formula  space group  experimental value  functional  remark  calculated band gap [eV]
Ca1 Rh1 Sb1  P2$_{1}$3  -  DFT-r2SCAN  -  0.0
B6 Cu1 S3  R-3  -  DFT-r2SCAN  -  0.7
Li2CaC  R-3m  -  DFT-HSE06  -  0.0
F4 I1 Rb1  I4/mcm  -  DFT-HSE06  -  4.5
cubic RbGeBr3  Pm-3m  RbGeBr3 (perovskite): band gap = 2.74 eV  rev-vdW-DF2  -  0.5
Cd1 Cr1 O4  Cmcm  -  DFT-PBE  -  2.2
Ag1 Gd1 Mg2  Fm-3m  -  DFT-r2SCAN  -  0.0
Cl1 In1  Cmcm  -  DFT-HSE06  -  1.4
ZnGeI4  Pm  -  DFT-HSE06  -  3.0
I1 N1 O1  Pnma  -  DFT-HSE06  -  2.0
As1 Cr2 O6 Sb1  R3  -  DFT-HSE06  -  4.1
hexagonal Cs$_{2}$NaGaF$_{6}$  -  -  DFT-HSE06  -  8.6
Ba1 Mg5 Sb4  P3m1  -  HSEsol  -  0.3
Ge3 Ru2 Y3  Cmcm  -  DFT-r2SCAN  -  0.0
LuOBr  R-3m  -  DFT-HSE06  -  5.1
Br3 Ca3 P1  Pm-3m  -  DD-RSH-CAM with spin-orbit coupling  -  3.3
K2 Mg1 Te2  Ibam  -  DFT-PBE  -  2.3
Bi1 Cs1 O2  C2/c  -  DFT-HSE06  -  3.4
F2 Hf5 O11 Zn2  P1  -  DFT-HSE06  -  5.5
Li3LuO3  R-3c  -  DFT-HSE06  -  4.4
P3 Pa3 Pt2 Rh1  P-6m2  -  DFT-r2SCAN  -  0.0
F1 O1 Sb1  Pca2$_{1}$  -  HSE06+D3  -  4.5
anatase-type ZrO$_{2}$  -  ZrO2 (P21/c): band gap = 5.5 eV  DFT-HSE06  -  5.5
AcMnGe  Pnma  -  DFT-r2SCAN  -  0.0
Ag1 Bi5 Ca5 Mn2  C2  -  r2SCAN+rVV10  -  0.8
B1 Mo1 Nd1 O6  P2$_{1}$  -  r2SCAN+rVV10  4f levels left out  3.8
Be2 F2 O4 S1  C2  -  DFT-HSE06  -  9.2
F4 Li1 Y1  I4$_{1}$/a  band gap = 10.48 eV  DFT-HSE06  -  10.3
LiAl(CN2)2  R-3m  -  DFT-r2SCAN  -  4.2
Bi2 F7 Rb1  C2  -  DFT-HSE06  -  6.7
Ba3 Dy4 O9  R32  -  DFT-HSE06  4f levels left out  4.8
Ag1 Cs1 Te1  Cmcm  -  HSEsol  -  2.4